Crystal; Symmetry; System; Functional; Remark; Result; measured
potassium gold arsenide K2AuAs; Cmcm; -; DFT (PBEsol); -; calculated bandgap 0.91 eV; -
Cs2RbGaF6; Fm-3m; -; DD-RSH-CAM; -; calculated bandgap 12.55 eV; -
ordered In0.75Ga0.25Sb; Pmm2; -; DFT (PBEsol); -; formation energy -0.08 eV atom⁻¹; -
Ni2Ge (dinickel germanide); P63/mmc; +1% equibiaxial strain in (0001); DFT (r2SCAN); -; average volume per atom 11.7 Å3/atom; -
Ca-Cd-Ag compound Ca8Cd3Ag; P422; in the Ca8Zn3Ag lattice; DFT (r2SCAN); -; lowest q = 0 optical phonon frequency ν_opt (minus sign if imaginary) 17.25 cm^-1; -
yttrium gallium oxide Y3Ga5O4; C2; -; r2SCAN+D3(BJ)-ATM; -; near-Fermi-level density of states (DOS, window half-width ≈ 0.4 eV) 0.270 states/eV per atom; -
copper niobium oxide CuNbO3; C2/m; -; GW (G0W0 from r2SCAN); -; calculated bandgap 2.39 eV; band gap 2.0 eV
rock salt scandium monoselenide; -; +0.75% equibiaxial strain in (110); hybrid DFT (HSE06); -; "near-Fermi-level density of states (DOS, window half-width ≈ 0.2 eV) 0.485 states/eV per atom; Fermi velocity averaged over the Fermi surface 8.261 10⁵ m/s; strain-induced change in total energy 1.207 meV atom⁻¹; average in-plane stress (tensile positive) 1.149 GPa"; -
hafnium zirconium gallium nitride Hf5ZrGa2N2; Amm2; -; r2SCAN+SOC; -; near-Fermi-level density of states (DOS, window half-width ≈ 0.2 eV) 0.478 states/eV per atom; -
TaZr3C4; Pm-3m; -; DFT (r2SCAN); -; near-Fermi-level density of states (DOS, window half-width ≈ 0.2 eV) 0.193 states/eV per atom; -
La-Cd compound La3Cd2; I4/mmm; -; DFT (PBEsol); without LO-TO splitting; highest Γ-point phonon frequency 106 cm^-1; -
barium lanthanum palladium phosphide BaLaPd2P2; P-3m1; -; PET-OMat-S (machine-learned potential); -; bulk modulus K 77 GPa; -